1. Ta2Co6B (space group Fm-3m, No. 225), nonmagnetic calculation: PBEsol volume 11.0 Å³ per atom
2. Y2NiAl4Ge2 (space group I4/mmm, No. 139): r2SCAN volume 18.3 Å³ per atom
3. SnPb5Se5Te (space group P3m1, No. 156): optB88-vdW volume 30.2 Å³ per atom
4. RbAgCu2H4 (space group F-43m): PBEsol volume 12.7 Å³ per atom
5. C30H20 (space group P-1, No. 2), at a pressure of 2 GPa: HSE06+D3 volume 8.7 Å³ per atom
6. alpha-Ti (space group P63/mmc), -0.5% biaxial strain in the (11-20) plane: GFN1-xTB (tight binding) volume 18.2 Å³ per atom; vs experimental value: unstrained Ti (P63/mmc): volume 17.66 Å³/atom (diffraction)
7. C5F3BrOS (space group P21/c, No. 14): HSE06+D3 volume 16.9 Å³ per atom
8. Mn5NiCo6 (space group Cmmm): MEAM (force field) volume 11.3 Å³ per atom
9. Ni5Cu3 (space group Cmmm, No. 65): r2SCAN+rVV10 volume 10.7 Å³ per atom
10. Hf4Co3Au (space group Pm, No. 6): BEEF-vdW volume 17.1 Å³ per atom
11. ZnWO4 (space group C2, No. 5): HSE06 volume 11.7 Å³ per atom; vs experimental value: ZnWO4 (P2/c): volume 11.03 Å³/atom (diffraction)
12. C4H5N3O5 (space group P-1, No. 2): HSE06+D3(BJ) volume 9.9 Å³ per atom; vs experimental value: volume 9.84 Å³/atom (170 K, diffraction)
13. Ta2TiSi2C5 (space group P3m1, No. 156), P3m1 ordering, 30% unlike pairs: PET-OMAD-S (machine-learned potential) volume 12.3 Å³ per atom
14. Hf8Cr (space group I4/mmm, No. 139): PBEsol volume 20.3 Å³ per atom
15. TaTiIr10 (space group Pmmm, No. 47), (001) biaxial strain, ε = +1%: r2SCAN volume 14.7 Å³ per atom
16. CdPbPSb (space group I212121, No. 24): r2SCAN volume 31.5 Å³ per atom
17. VRh3 (space group Pm-3m): HSE06 volume 13.2 Å³ per atom; vs experimental value: volume 13.55 Å³/atom (diffraction)
18. C16H4Cl4N4 (space group P-1, No. 2), at a pressure of 0.5 GPa: HSE06+D3 volume 12.6 Å³ per atom; vs experimental value: C16H4Cl4N4 (P-1) at ambient pressure: volume 12.89 Å³/atom (296 K, diffraction)
19. NbGe (space group Immm), +0.75% uniaxial strain along [100]: PET-MAD-S 1.6 (machine-learned potential) volume 17.5 Å³ per atom
20. Ni3Au2Zn3 (space group P-4m2, No. 115), +1.5% axial strain in the [001] direction: revTPSS volume 12.8 Å³ per atom
21. CaSiF6 (space group R-3, No. 148): HSE06 (remark: doubtful: the pseudopotential, basis or grid may have caused an error) volume 14.9 Å³ per atom
22. YSc2In2N5 (space group R3m, No. 160), +1% axial strain in the [0001] direction: r2SCAN volume 12.7 Å³ per atom
23. Cd3Zn5S4Se4 (space group P3m1), at 4 GPa: HSE06 volume 22.2 Å³ per atom
24. In6P3AsSb2 (space group P3m1, No. 156), +1% axial strain in the [0001] direction: r2SCAN volume 29.4 Å³ per atom
25. V11Mo (space group Immm, No. 71): SevenNet-l3i5 (machine-learned potential) volume 13.6 Å³ per atom
26. Ti3HfC4 (space group Cmmm, No. 65), (001) biaxial strain, ε = -3%: r2SCAN volume 10.3 Å³ per atom
27. Sc4SbTe4 (space group C2/m), +2% uniaxial strain along [001]: PBEsol volume 26.8 Å³ per atom
28. Ag2CuNTe4 (space group P-421m, No. 113): MACE-MPA-0 (machine-learned potential) (remark: doubtful: it relaxed to a cell whose proportions differ from the given one's by over 8%) volume 26.7 Å³ per atom
29. CH4N2Se (space group P-421m, No. 113), (001) biaxial strain, ε = +1%: MACE-MPA-0+D3(BJ) (machine-learned potential) volume 13.6 Å³ per atom
30. AlGa4NP4 (space group R3m, No. 160): rMS-RPBEl volume 18.5 Å³ per atom
31. hexagonal Co3N, (11-20) biaxial strain, ε = -1.5%: r2SCAN (remark: doubtful) volume 9.4 Å³ per atom
32. FePt5 (space group C2/m, No. 12): MEAM (force field) volume 14.5 Å³ per atom